First-principles data

Crystal & Symmetry & Case & experiment & Theory & Calculated band gap [eV] \\
\hline
ordered Mg0.25Zn0.75O & Cm & (100) biaxial strain, ε_∥ = +2.4%, ε_⊥ = 0 & Mg0.25Zn0.75O (alloy, wurtzite, P63mc): band gap 3.8 eV (film, 300 K, optical absorption) & DFT (r2SCAN) & 1.74 \\
FeB-type titanium monosilicide & - & (010) plane strained biaxially by +3% & unstrained TiSi (Pnma): band gap 0 eV (metallic, no gap) & DFT-PBE & 0.00 \\
Ge2SiN4 & Cc & - & - & mBJ & 3.67 \\
Sr2CaF6 & Immm & - & - & r²SCAN0 & 10.27 \\
WVS4 & - & sheet, -1.5% biaxial strain in its plane & - & DFT-PBEsol & 0.00 \\
GaAl3PSbAs2 & Amm2 & - & - & HSE06@PBE & 1.32 \\
SrPbSiGeO6 & Pmmm & +3% biaxial strain in the (001) plane & - & PBE+D3(BJ) & 0.00 \\
rock-salt NaCl & - & - & band gap 8.81 eV & GW (G0W0 from LDA) & 8.15 \\
Si8C5Ge3 & Pm & at 20 gigapascals & - & DFT-PBE & 0.00 \\
Ti4GaC2Bi & P-6m2 & +0.75% uniaxial strain parallel to [0001] & - & DFT-PBEsol & 0.00 \\
ordered Mn2Ga0.5Al0.5B2 & C2/m & - & - & DFT-PBEsol & 0.00 \\
chalcopyrite CuAlSe2 & I-42d & - & band gap 2.71 eV (chalcopyrite) & DFT-PBE & 0.84 \\
rock-salt lithium bromide & - & - & band gap 7.9 eV & DFT-PBEsol & 4.97 \\
ordered In0.5Al0.5P0.5As0.5 & R3m & (0001) plane strained biaxially by +3% & - & optB88-vdW & 0.39 \\
Mg2Zn2SeTe3 & Pmm2 & +3.6% shear strain between [001] and [010] & - & PBE0@PBE & 2.72 \\
ordered Ge0.4Si0.6 & Cm & (010) plane strained biaxially by -2% & - & PBE0@PBE & 1.30 \\
Sr2BiTaO6 & Pmm2 & - & - & HSE06@PBE & 2.71 \\
nitratine (sodium nitrate) & R-3c & sheared by +1.5% between the [0001] and [11-20] axes & - & DFT-PBEsol & 3.05 \\
zirconium(IV) chloride & P2/c & - & - & GW (G0W0 from PBE) & 5.92 \\
Ca2ZrSnO6 & P4/mmm & - & - & GW (G0W0 from PBE) & 4.06 \\
HfZr5N6 & P-6m2 & - & - & WC & 0.00 \\
BaCaZrTiO6 & F-43m & on the lattice of BaPbZrTiO6 & - & hybrid DFT (HSE06) & 3.86 \\
ordered Hf0.75Zr0.25O2 & P-42m & -3% uniaxial strain parallel to [001] & - & DFT (LDA) & 4.01 \\
rhombohedral germanium monoselenide & - & - & GeSe (Pnma): band gap 1.0 eV (single crystal, optical absorption) & DFT-PBE & 0.26 \\
SrSc2PbO6 & P4/mmm & at 3 gigapascals & - & DFT-PBE & 0.00 \\
CdSn3S4 & P4mm & - & - & DFT-PBEsol & 0.00 \\
NaYC2O6 & C2 & uniaxial strain ∥ [100]: +1.6%, transverse dimensions constant & - & HSE06@PBE & 6.76 \\
barium titanium oxide & C2221 & - & BaTiO3 (P4mm): band gap 3.3 eV (n-type) & HSEsol & 3.41 \\
ordered Ba0.5Sr0.5HfO3 & P4/mmm & sheared by +2.4% between the [110] and [001] axes & - & HSE06@PBE & 5.32 \\
NbW & Cmmm & - & - & LAK & 0.00 \\
Mo4SSe5Te2 & P3m1 & P3m1 order with 12% unlike pairs & - & PBE0@PBE & 1.37 \\
GeTiO4 & P321 & - & - & rev-vdW-DF2 & 3.77 \\